Computed values

Calculations on trigonal bismuth telluroiodide (P3m1) with BEEF-vdW yield a lattice constant a of 4.465 Å and a unit-cell parameter c of 7.534 Å. When BiTeI (P3m1) is measured, a = 4.31, c = 6.83 Å (CdI2 type (C6)).
With r²SCAN+D4, we obtain for ferroelectric tin thiohypodiphosphate a lattice constant a of 6.571 Å, a length of lattice vector b of 7.503 Å, a unit-cell parameter c of 11.647 Å and a unit cell parameter beta of 123.90 °. In experiments on it, a = 9.378, b = 7.488, c = 6.513 Å (ferroelectric monoclinic Pn, Pn setting, x-ray diffraction, on the paper's own axes).
With revPBE, we obtain for σ-AlTa2 (P4_2/mnm) a lattice constant a of 9.986 Å and a unit-cell parameter c of 5.240 Å. When AlTa2 (P42/mnm) is measured, a = 9.828, c = 5.232 Å (Nb2Al type).
Calculations on orthorhombic rhenium heptoxide (P2_12_12_1) with RPBE (remark: it relaxed far from the starting structure) yield a lattice constant a of 5.849 Å, a length of lattice vector b of 13.772 Å and a unit-cell parameter c of 17.740 Å. As measured, Re2O7 (P212121) has a = 5.448, b = 12.508, c = 15.196 Å (diffraction, on the paper's own axes).
Calculations on orthorhombic SnAg2BaS4 (I222) with PBE+D3 yield a lattice constant a of 6.835 Å, a length of lattice vector b of 7.131 Å and a unit-cell parameter c of 8.041 Å. Experimentally, it has a = 6.854, b = 7.127, c = 8.117 Å (diffraction, on the paper's own axes).
With revTPSS, we obtain for monoclinic lanthanum calcium oxyborate (Cm) a lattice constant a of 8.166 Å, a length of lattice vector b of 16.066 Å, a unit-cell parameter c of 3.641 Å and a unit cell parameter beta of 101.56 °. As measured, Ca4LaO(BO3)3 (Cm) has a = 8.168, b = 16.081, c = 3.63 Å (X-ray diffraction, on the paper's own axes).
Calculations on filled skutterudite Fe4PrP12 with revPBE yield a lattice constant a of 7.856 Å. In experiments on it, a = 7.815 Å (X-ray diffraction).
Calculations on orthorhombic calcium silicon nitride with vdW-DF3-opt2 yield a lattice constant a of 5.107 Å, a length of lattice vector b of 10.168 Å and a unit-cell parameter c of 14.846 Å. Experimentally, it has a = 5.123, b = 10.207, c = 14.823 Å (150 K, diffraction, on the paper's own axes).
Calculations on delafossite CuInO2 (R-3m) with revPBE+D3 yield a lattice constant a of 3.312 Å and a unit-cell parameter c of 17.537 Å. Experimentally, CuInO2 (R-3m) has a = 3.29, c = 17.39 Å (3-layer polytype, powder).
With AM05, we obtain for B2 ScPt (Pm-3m) a lattice constant a of 3.257 Å. Experiment gives it a = 3.27 Å (diffraction).
Calculations on D022 vanadium trialuminide with AM05 yield a lattice constant a of 3.738 Å and a unit-cell parameter c of 8.242 Å. Measurements on it find a = 3.78, c = 8.321 Å (D022).
With HSE06, we obtain for CaCu5-type lanthanum pentanickel (P6/mmm) a lattice constant a of 4.993 Å and a unit-cell parameter c of 4.086 Å. Experiment gives it a = 5.017, c = 3.986 Å (polycrystal).
Calculations on hexagonal GaInO3 (P6_3/mmc) with r2SCAN yield a lattice constant a of 3.321 Å and a unit-cell parameter c of 12.045 Å. As measured, it has a = 3.31, c = 12.039 Å (database record of J. Inorg. Nucl. Chem. 30).
With BLYP, we obtain for cubic GaZrPd2 (Fm-3m) a lattice constant a of 6.569 Å. Measurements on it find a = 6.375 Å (polycrystal, powder XRD).
With vdW-DF-cx, we obtain for monoclinic Nb2Cs3AsSe11 (Cc) a lattice constant a of 15.079 Å, a length of lattice vector b of 13.718 Å, a unit-cell parameter c of 10.116 Å and a unit cell parameter beta of 97.69 °.
Calculations on ferroelectric LiTaO3 (R3c) with HSEsol yield a lattice constant a of 5.102 Å and a unit-cell parameter c of 13.692 Å. Measurements on it find a = 5.15, c = 13.77 Å (hexagonal, single crystal).